Calculated properties

With DD-PBE0 on r2SCAN+rVV10 geometries, we obtain for Sc-doped rutile TiO₂ (3 Sc on Ti sites and 1 on interstitial sites per 12 f.u.) (most favorable arrangement found, P1 symmetry, no external stress) (remark: not checked against measurements; the rutile cell can't hold a distortion that may lower it) a theoretical electronic band gap of 3.9 eV. With r2SCAN+rVV10, we obtain for polar orthorhombic (Pca21) ZrO₂ with Sn on 25% of the cation sites (relaxed lattice parameters and positions (zero stress), one Zr₂₄Sn₈O₆₄ SQS, no configurational averaging) (remark: not checked against measurements) a theoretical electronic band gap (counting any defect levels) of 4.0 eV. Calculations on TiO₂ in the rutile structure (C2/m phase, (111) film under 25% of the coherent epitaxial strain for IrO₂) with HSE06 on r2SCAN+rVV10 geometries (remark: not checked against measurements; its symmetry isn't settled) yield a theoretical electronic band gap of 3.4 eV. Calculations on the tetragonal (P42/nmc) phase of ZrO₂ doped with Ca on 3.12% of cation sites, with 1.56% of the O sites vacant for charge compensation (in-plane lattice fixed to the polar phase's (111) plane at +1% biaxial strain, most stable orientation of this phase, one Zr₃₁CaO₆₃ special quasirandom structure) with r2SCAN (remark: not checked against measurements) yield a theoretical electronic band gap (counting any defect levels) of 4.4 eV. Calculations on a 5-layer stack of MoS2 in AbA CaC AcA CaC AcA stacking (stacking listed bottom to top, anions in uppercase) with optB86b-vdW (remark: not checked against measurements) yield a theoretical electronic band gap of 1.0 eV. Calculations on calcium- and zirconium-codoped wurtzite Al₀.₇₅Sc₀.₂₅N, with 2.08% and 2.08% of cation sites occupied, respectively (stress-free, single Al₃₄Sc₁₂ZrCaN₄₈ special quasirandom structure, lowest-barrier path found without constraints for polarization reversal in 48 formula units) with HSE06 on r2SCAN+rVV10 geometries yield a theoretical electronic band gap (at the transition state) of 4.0 eV. With r2SCAN, we obtain for tetragonal (P42/nmc) HfO2 with Sc on 6.25% of the cation sites and F on 3.12% of the anion sites (stress-free, one quasi-random Hf30Sc2O62F2 cell) (remark: not checked against measurements) a theoretical electronic band gap (counting any defect levels) of 5.2 eV. Calculations on polar orthorhombic (Pca21) HfO2 with Ba on 9.38% of the cation sites and compensating vacancies on 4.69% of the O sites (stress-free, one quasi-random Hf29Ba3O61 cell) with PBEsol (remark: not checked against measurements; a more distorted form of the stress-free polar phase is lower) yield a theoretical electronic band gap (counting any defect levels) of 3.5 eV. Calculations on zinc- and hafnium-codoped wurtzite GaN, with 8.33% and 8.33% of cation sites occupied, respectively (stress-free, single Ga₄₀Zn₄Hf₄N₄₈ special quasirandom structure, lowest-barrier path found without constraints for polarization reversal in 48 formula units) with HSE06 on r2SCAN+rVV10 geometries yield a theoretical electronic band gap (at the transition state) of 2.7 eV. With DD-PBE0 on r2SCAN+rVV10 geometries, we obtain for TiO₂ in the rutile structure ((110) film clamped to the lattice of WO2, space group Imma) (remark: not checked against measurements) a theoretical electronic band gap of 3.4 eV. With r2SCAN, we obtain for rock salt Al0.67Sc0.33N with B on 12.5% of the cation sites (stress-free, one quasi-random Al26Sc16B6N48 cell) (remark: the same calculation in HSE06 missed its lab check) a theoretical electronic band gap (counting any defect levels) of 2.2 eV. Calculations on layered hexagonal (held flat) AlN with Zn on 12.5% of the cation sites and Zr on 12.5% of the cation sites (stress-free, one quasi-random Al36Zn6Zr6N48 cell) with PBEsol (remark: the same calculation in HSE06 missed its lab check) yield a theoretical electronic band gap (counting any defect levels) of 1.0 eV. Calculations on polar orthorhombic ZrO₂ (space group Pca2_1) with 3.12% of the cations replaced by Y and 3.12% by Nb (relaxed lattice parameters and positions (zero stress), one Zr₃₀YNbO₆₄ SQS, no configurational averaging) with HSE06 on r2SCAN+rVV10 geometries (remark: not checked against measurements) yield a theoretical electronic band gap (counting any defect levels) of 4.7 eV. With PBEsol, we obtain for wurtzite Al₀.₆₇Sc₀.₃₃N with 6.25% Zn on the cation sublattice compensated by V_N on 2.08% of N sites (relaxed lattice parameters and positions (zero stress), one Al₂₉Sc₁₆Zn₃N₄₇ SQS, no configurational averaging) (remark: the same calculation in HSE06 missed its lab check) a theoretical electronic band gap (counting any defect levels) of 1.6 eV. Calculations on Al-substituted Pbca ZrO₂ (antipolar orthorhombic), Al/(all cations) = 6.25%, compensating O vacancy site fraction = 1.56% (in-plane lattice fixed to the polar phase's (111) plane at +1% biaxial strain, most stable orientation of this phase, one Zr₃₀Al₂O₆₃ special quasirandom structure) with r2SCAN (remark: not checked against measurements) yield a theoretical electronic band gap (counting any defect levels) of 4.1 eV. With r2SCAN+rVV10, we obtain for a 4-layer stack of BN in Ab Bc Ca Bc stacking (sites lettered from the bottom, anions in capitals) (remark: not checked against measurements) a theoretical electronic band gap of 4.8 eV. With HSE06 on r2SCAN+rVV10 geometries, we obtain for monolayer ZrS₂ on monolayer GaSe (parallel, AbbA BcA stacking) (sites labeled bottom to top, uppercase for anions and lowercase for cations, strained to the same lattice parameter) (remark: not checked against measurements) a theoretical electronic band gap of 1.3 eV. Calculations on the tetragonal (P42/nmc) phase of HfO₂ doped with La on 12.5% of cation sites, with 3.12% of the O sites vacant for charge compensation (in-plane lattice fixed to the polar phase's (001) plane at -2% biaxial strain, most stable orientation of this phase, one Hf₂₈La₄O₆₂ special quasirandom structure) with LDA (remark: not checked against measurements; the tetragonal cell is distorted, and is tetragonal only on average) yield a theoretical electronic band gap (counting any defect levels) of 3.9 eV. Calculations on the perovskite modification of CaHfO₃ ((110)-oriented film under +2% biaxial strain, Pnma phase) with DD-PBE0 on r2SCAN+rVV10 geometries (remark: not checked against measurements) yield a theoretical electronic band gap of 6.7 eV. With rev-vdW-DF2, we obtain for Nb3Cl8 (P-3m1) (remark: open d shells are described poorly without a U; on a k-mesh that can miss the band edges) a theoretical electronic band gap of 0.1 eV. Measurements on it find an optical gap of 1.12 eV (100 nm, optical absorption peak). Calculations on B3-type AlN with B at 2.08% cation-site occupancy (relaxed lattice parameters and positions (zero stress), one Al₄₇BN₄₈ SQS, no configurational averaging) with HSE06 on r2SCAN+rVV10 geometries (remark: this method missed its lab check) yield a theoretical electronic band gap (counting any defect levels) of 4.5 eV. With r2SCAN+rVV10, we obtain for perovskite SrTiO3 with 4 Ca for Sr in 8 formula units (one quasi-random cell, (001) film clamped to the lattice of SrMoO3, space group Pm) (remark: not checked against measurements; for one orientation of the dopants) a theoretical electronic band gap of 2.8 eV. Calculations on wurtzite Al₀.₇₅Sc₀.₂₅N with 6.25% Zn on the cation sublattice compensated by V_N on 2.08% of N sites (relaxed lattice parameters and positions (zero stress), one Al₃₃Sc₁₂Zn₃N₄₇ SQS, no configurational averaging) with HSE06 on r2SCAN+rVV10 geometries (remark: this method missed its lab check) yield a theoretical electronic band gap (counting any defect levels) of 2.8 eV. With HSE06 on r2SCAN+rVV10 geometries, we obtain for the tetragonal (P42/nmc) phase of ZrO₂ doped with Sr on 3.12% of cation sites, with 1.56% of the O sites vacant for charge compensation (in-plane lattice fixed to the polar phase's (001) plane at -3% biaxial strain, most stable orientation of this phase, one Zr₃₁SrO₆₃ special quasirandom structure) (remark: not checked against measurements) a theoretical electronic band gap (counting any defect levels) of 5.4 eV. With r2SCAN, we obtain for polar orthorhombic (Pca21) HfO2 with Ca on 6.25% of the cation sites and compensating vacancies on 3.12% of the O sites (stress-free, one quasi-random Hf30Ca2O62 cell) (remark: not checked against measurements) a theoretical electronic band gap (counting any defect levels) of 4.1 eV. With HSE06 on r2SCAN+rVV10 geometries, we obtain for polar orthorhombic (Pca21) Hf0.75Zr0.25O2 with uncompensated vacancies on 3.12% of the O sites (stress-free, one quasi-random Hf24Zr8O62 cell, uniform polarization reversal through the tetragonal structure) a theoretical electronic band gap (at the transition state) of 2.3 eV. Calculations on wurtzite-structure AlN with 16.7% of its cation sites occupied by La ((0001) film, biaxial strain ε = -1%, one Al₄₀La₈N₄₈ quasirandom cell, lowest-lying unconstrained +P to −P path found, 48 f.u.) with HSE06 on r2SCAN+rVV10 geometries yield a theoretical electronic band gap (at the transition state) of 3.5 eV. Calculations on Ti-substituted ZnO in the rocksalt structure (cation-site occupancy: 2.08% Ti, 2.08% compensating vacancies) (relaxed lattice parameters and positions (zero stress), one Zn₄₆TiO₄₈ SQS, no configurational averaging) with r2SCAN+rVV10 (remark: the same calculation in HSE06 missed its lab check) yield a theoretical electronic band gap (counting any defect levels) of 1.6 eV. Calculations on polar orthorhombic (Pca21) HfO₂ with Ca on 3.12% of the cation sites and compensating vacancies on 1.56% of the O sites (ε = +2% (biaxial), (001) film, Hf₃₁CaO₆₃ SQS supercell, uniform P reversal along the tetragonal-mediated path) with HSE06 on r2SCAN+rVV10 geometries (remark: the tetragonal structure is no minimum here, so the path may pass by others) yield a theoretical electronic band gap (at the transition state) of 5.6 eV. Calculations on Pca21-phase Hf₀.₅Zr₀.₅O₂ doped with 6.25% Al and 3.12% Si (cation-site basis) and containing 1.56% compensating O vacancies (O-site basis) (stress-free, single Zr₁₅Hf₁₄Al₂SiO₆₃ special quasirandom structure, lowest-barrier path found without constraints for polarization reversal in 32 formula units) with HSE06 on r2SCAN+rVV10 geometries (remark: the polar phase is strongly distorted) yield a theoretical electronic band gap (at the transition state) of 5.2 eV. Calculations on Ti-doped t-ZrO₂ (P42/nmc, 6.25% Ti on cation sites) (in-plane lattice fixed to the polar phase's (111) plane at +2% biaxial strain, most stable orientation of this phase, one Zr₃₀Ti₂O₆₄ special quasirandom structure) with HSE06 on r2SCAN+rVV10 geometries (remark: not checked against measurements; the tetragonal cell is distorted, and is tetragonal only on average) yield a theoretical electronic band gap (counting any defect levels) of 5.1 eV. Calculations on monoclinic P21/c HfO₂ with 18.8% cation-site Ga doping and 4.69% of O sites vacant for charge compensation (relaxed lattice parameters and positions (zero stress), one Hf₂₆Ga₆O₆₁ SQS, no configurational averaging) with PBEsol (remark: not checked against measurements) yield a theoretical electronic band gap (counting any defect levels) of 3.8 eV.